formula & symmetry & case & method & remark & theoretical min. direct gap [eV] & measured \\
\hline
indium monotelluride & No. 194 & - & LDA (VWN) & doubtful: the gap is so narrow that the bands may be crossed or inverted & 0.183 & InTe (P63/mmc): band gap = 1.8 eV (film, 2 layers, scanning tunnelling spectroscopy) \\
Hf2ZrTiO8 & No. 38 & - & r²SCANh & - & 4.100 & - \\
ordered Mg0.5Zn0.5O & No. 166 & [1-100] axis strained uniaxially by +2% & DFT (LDA) & - & 2.822 & Mg0.5Zn0.5O (alloy, P63mc): band gap = 4.5 eV (film) \\
cubic perovskite yttrium orthoaluminate & No. 221 & - & GW (G₀W₀@PBE) & - & 5.240 & - \\
Ga2AlPAs2 & No. 119 & - & HSE06@PBE & - & 2.130 & - \\
CdZnSi2O6 & R3 & +3% uniaxial strain along [1-100], other dimensions held & DFT-r2SCAN & - & 3.665 & - \\
Rb2AgSb & Cmcm & - & DFT-PBEsol & - & 1.234 & - \\
Mg2Cd2S3Se & No. 65 & - & HSE03 & - & 0.805 & - \\
CuPt-ordered InGaP2 & R3m & - & GW (G₀W₀@PBEsol) & - & 1.179 & band gap = 1.8 eV (spontaneously ordered sample, approximate value) \\
LaYAl2O6 & No. 155 & (0001) biaxial strain, ε∥ = -2.4%, ε⊥ = 0 & HSE06@PBE & - & 6.552 & - \\
MoSnSi & No. 153 & - & HSE06@PBE & - & 0.827 & - \\
c-boron phosphide & - & (001) biaxial strain, ε∥ = +3%, ε⊥ = 0 & B3LYP & - & 4.518 & BP (F-43m): smallest direct gap = 4.25 eV (film, photo- and electroreflectance) \\
antiperovskite Sr3SnO & Pm-3m & - & DFT-r2SCAN & doubtful: the gap is so narrow that the bands may be crossed or inverted & 0.051 & - \\
ordered Ge0.75Si0.25 & No. 8 & - & HSE06@PBE & - & 0.861 & - \\
ordered Mg0.75Zn0.25S & No. 166 & 6 GPa & r²SCAN+D4 & - & 2.828 & - \\
rock-salt rubidium chloride & No. 225 & -3% equibiaxial strain in (001) & DFT-PBE & - & 4.972 & unstrained RbCl (NaCl type, Fm-3m): band gap = 8.2 eV \\
Cd3Se2Te & Cmc21 & +2% biaxial strain in the (010) plane & HSE06@PBE & - & 1.034 & - \\
In2GaP3 & No. 119 & -2% equibiaxial strain in (001) & DFT-PBEsol & - & 0.815 & - \\
HfWO5 & No. 31 & -1% equibiaxial strain in (010) & DFT (LDA) & - & 0.738 & - \\
AgLi3H8N4 & I-4 & - & DFT-PBEsol & - & 2.100 & - \\
cubic cesium lead bromide & - & [110] axis strained uniaxially by +3% & HSE06+D3(BJ) & - & 2.034 & - \\
MgZnNI & R3m & - & HSE06+D3(BJ) & - & 0.215 & - \\
ordered Cd0.5Zn0.5Te & No. 156 & - & DFT-r2SCAN & - & 1.216 & - \\
ordered Sc0.5Al0.5N & No. 12 & - & RPBE & - & 1.759 & - \\
Zn2SnSiO6 & No. 146 & - & PBE0@PBE & - & 5.177 & - \\
sodium metaphosphate & No. 167 & - & DFT-PBE & - & 3.684 & - \\
GaBN2 & Pmm2 & at 3 GPa & r²SCAN+rVV10 & - & 2.763 & - \\
BaCaZrTiO6 & No. 216 & same cell size and shape as BaSrZrTiO6 & DFT-PBEsol & - & 2.342 & - \\
lead hafnate & No. 62 & - & DFT-PBEsol & - & 2.589 & PbHfO3 (perovskite, Pbam): band gap = 3.4 eV (optical measurement) \\
CaCo2SnO6 & R32 & - & DFT-r2SCAN & - & 0.872 & - \\
PbCdTe2 & No. 160 & - & HSE06@PBE & - & 1.896 & - \\
Al3AsSb2 & No. 156 & - & PBE0 & - & 1.663 & - \\